Calculated properties

Formula	Space group	System	expt.	Method	Result
ZrTe2	-	sheet	-	MACE-MPA-0 (machine-learned potential)	mean in-plane stiffness (2D Young's modulus) 45.11 N/m
cubic PbZrO3	Pm-3m	at 5 GPa	PbZrO3 (Pbam) at ambient pressure: volume = 14.25 Å³/atom (300 K, diffraction)	WC	volume 13.9 A^3/atom